Computed values

Formula  Space group  Case  Method  Result  lab value
As1 Cl2 Cs5 S4  Amm2  -  r2SCAN+rVV10  energy offset between the first and second valence bands 0.00 eV  -
Zn3AsICl2  Pm  -  r2SCAN+rVV10 shifted to the HSE06 gap  index of refraction at 20° to the a-axis for a wavelength of 589 nm 2.20; refractive index at 15° from [001] at a wavelength of 589 nm 2.33; refractive index n along [010] at λ = 589 nm 2.38  -
Ag3 Fr1 K2 Sb2  R-3m  -  r2SCAN+rVV10 shifted to the HSE06 gap  long-wavelength limit of the optical refractive index n_∞ 2.88; high-frequency dielectric constant ε_∞ 8.30; index of refraction at 589 nm 3.91; optical birefringence (λ → ∞) 0.075; birefringence at 589 nm 0.035; direct absorption edge (α = 1 μm⁻¹) 1.61 eV  -
Mn3 Ni2 O24 P6 Sb1  P1  -  r2SCAN+U  formation energy per atom -2.2 eV atom⁻¹  -
Sc2NiGa  Fm-3m  -  DFT-r2SCAN  scandium 3d density of states at the Fermi energy per eV per scandium atom 0.54; nickel 3d density of states at the Fermi energy per eV per nickel atom 0.53; gallium 4s density of states at the Fermi energy per eV per gallium atom 0.018; gallium 4p density of states at the Fermi energy per eV per gallium atom 0.42  -
Bi1 Ga1 Mg2  P4/mmm  -  DFT-r2SCAN  EFG tensor eigenvalue V_zz for Mg 0.07 ×10²¹ V/m²; η_Q(Mg) 0.76; absolute value of the nuclear quadrupole coupling constant of magnesium 0.346 MHz; highest nuclear quadrupole resonance frequency of magnesium 0.095 MHz; EFG tensor eigenvalue V_zz for Ga -5.20 ×10²¹ V/m²; η_Q(Ga) 0.00  -
Rh2 Sc1 Sn1  P4/mmm  -  DFT-r2SCAN  avg. Im ε_inter for λ from 800 to 2500 nm 20  -
La1 Pd2  P6/mmm  -  DFT-r2SCAN  imaginary dielectric function ε_2 (interband only) at 3 eV 15; imaginary dielectric function ε_2 (interband only) at 5 eV 6.5  -
NaNd2IrO6  P21/c  193Ir Mössbauer spectrum  DFT-r2SCAN  Ir isomer shift relative to Ir metal 0.04 mm/s  -
strontium nickelate  P6_3mc  -  r2SCAN+U  density 5.39 g/cm^3  -
BaCu3F9  Amm2  -  DFT-r2SCAN  separation of the two highest valence bands in the VBM spin channel 0.14 eV  -
Cu2 Ho2 O5  Pna2_1  -  r2SCAN+U  atomic volume 13 Å³ per atom  volume 13.10 Å³/atom (diffraction)